{"formula": "Ga₃In₅Te₂Se₄S₂", "sg": "Pm, no. 6", "xc": "SG4", "remark": "doubtful: it includes the strain energy of another functional's geometry", "ΔH_mix relative to Ga₄TeSe₂S (P2/m) and In₄TeSe₂S (P2/m) [meV atom⁻¹]": 10.51}
{"formula": "ZrHfPb₂O₆", "sg": "R-3, no. 148", "xc": "MACE-MPA-0 (machine-learned potential)", "formation enthalpy [eV/atom]": -2.66}
{"formula": "TlZnCl3", "sg": "C2/m", "case": "neutral Tl vacancy, 30-atom cell, from the pure elements", "xc": "r²SCAN", "remark": "doubtful: it includes the strain energy of another functional's geometry", "formation energy E_f [eV]": 3.14}
{"formula": "GaNi₄Zr₂Sb", "sg": "P-3m1, no. 164", "case": "neutral missing Sb atom, 32-atom cell", "xc": "r²SCAN", "average displacement of first-nearest-neighbor atoms away from the defect site [Å]": -0.140, "maximum change in position of a host atom [Å]": 0.143}
{"formula": "Al₅InSbAs₅", "sg": "Pmm2, no. 25", "xc": "r²SCAN", "unit cell dimension a [Å]": 4.111, "lattice constant b [Å]": 4.124, "unit-cell parameter c [Å]": 17.49, "ρ [g cm⁻³]": 4.178, "mean nearest-neighbour (NN) spacing [Å]": 2.500, "mean bond length at the In site for 4-fold coordination [Å]": 2.685}
{"formula": "pašavaite (Pb₂Pd₃Te₂)", "xc": "HSE", "average DOS within approximately ±0.4 eV of the Fermi level [states/eV per atom]": 0.246}
{"formula": "AgRbC₂", "sg": "P4/mmm, no. 123", "case": "(110) surface, 18.9 Å film", "xc": "HSE", "γ_surf [J/m²]": 0.13}
{"formula": "Cu₂GeS₃", "sg": "Imm2, no. 44", "case": "(100) surface, 7.5 Å film", "xc": "r²SCAN+SOC", "calculated smallest direct gap [eV]": 0.330, "measured": "bulk Cu2GeS3 (Cc): band gap = 1.65 eV (powder, 295 K, quantum-efficiency edge)"}
{"formula": "Nb₃TaC₅", "sg": "Cm, no. 8", "xc": "r²SCAN", "ρ [g cm⁻³]": 7.890, "mean nearest-neighbour (NN) spacing [Å]": 2.153, "unit cell dimension a [Å]": 9.982, "lattice constant b [Å]": 4.385, "unit-cell parameter c [Å]": 7.058, "conventional-cell β [°]": 134.9}
{"formula": "Ta₂Ti₃Zr₃N₂", "sg": "Fmmm, no. 69", "xc": "TM", "calculated electronic band gap [eV]": 0.00}
{"formula": "ZnPdNbTi", "sg": "P4mm, no. 99", "case": "neutral Pd-on-Nb antisite, 32-atom cell", "xc": "HISS", "remark": "doubtful: the average over energy may be far from the value at the Fermi level itself, and can even change the other way", "average DOS within approximately ±0.4 eV of the Fermi level [states/eV per atom]": 0.447}
{"formula": "ZnZr₄Hf", "sg": "P4/mmm, no. 123", "xc": "GGA-PBEsol", "cell volume per atom [Å^3/atom]": 20.7}
{"formula": "RbSbO₂", "sg": "C2/c, no. 15", "case": "neutral Cu at an interstitial site, 32-atom cell", "xc": "DFT-LDA", "calculated largest Eg near the Fermi energy [eV]": 1.466, "calculated energy of the lowest unoccupied state relative to the highest occupied state [eV]": 0.140}
{"formula": "Ga₂Au₃AgTi₂", "sg": "P4mm, no. 99", "xc": "MACE-MPA-0 (machine-learned potential)", "Hill-averaged shear modulus GH [GPa]": 22.44, "Hill-averaged Young's modulus [GPa]": 62.63, "maximum zone-centre phonon frequency ω_max of the modelled cell [cm^-1]": 195.3, "ΔH_mix relative to TiAu₂Ga (P4/mmm) and TiAg₂Ga (P4/mmm) [meV atom⁻¹]": -9.505, "ν (Hill average)": 0.395, "polycrystalline P-wave velocity [km/s]": 3.379}
{"formula": "CoFe₆Mn", "sg": "I4/mmm, no. 139", "case": "neutral missing Co atom, 32-atom cell, from the pure elements", "xc": "r²SCAN", "formation energy E_f [eV]": 2.87}
{"formula": "MnSrCs₂Br₆", "sg": "P-3m1, no. 164", "case": "(10-10) surface, 13.3 Å film", "xc": "r²SCAN", "ionization potential (IP) [eV]": 5.38}
{"formula": "InZn₃Pt₄Sr₂", "sg": "P-4m2, no. 115", "case": "neutral missing Sr atom, 30-atom cell, from the pure elements", "xc": "OFR2", "remark": "doubtful: it includes the strain energy of another functional's geometry", "formation energy E_f [eV]": 3.83}
{"formula": "Ga₃V₄Si₅", "sg": "P1, no. 1", "xc": "mBEEF", "average DOS within approximately ±0.4 eV of the Fermi level [states/eV per atom]": 0.463}
{"formula": "Ga₄PtRu₃", "sg": "R-3m, no. 166", "case": "(10-10) surface, 6.1 Å film", "xc": "HSE", "calculated electronic band gap [eV]": 0.00}
{"formula": "Ru₂Cr", "sg": "Pnma, no. 62", "case": "(010) surface, 6.0 Å film", "xc": "vdW-DF2", "remark": "doubtful", "vacuum work function [eV]": 4.67}
{"formula": "Ti₂ScLiO₆", "sg": "R3, no. 146", "case": "neutral Li-on-Sc antisite, 40-atom cell, from the pure elements", "xc": "SevenNet-0 (machine-learned potential)", "formation energy E_f [eV]": 7.00}
{"formula": "YCaS₂", "sg": "P6₃/mmc, no. 194", "xc": "optB86b-vdW", "average DOS within approximately ±0.4 eV of the Fermi level [states/eV per atom]": 0.351}
{"formula": "MoReS4", "sg": "Pm", "case": "sheet, 2 layers", "xc": "HSE06+D3(BJ)", "calculated electronic band gap [eV]": 0.84}
{"formula": "Al₃Co₂Ru", "sg": "P4/mmm, no. 123", "case": "neutral missing Al atom (8-fold site), 24-atom cell", "xc": "MGGAC", "average DOS within approximately ±0.4 eV of the Fermi level [states/eV per atom]": 0.518}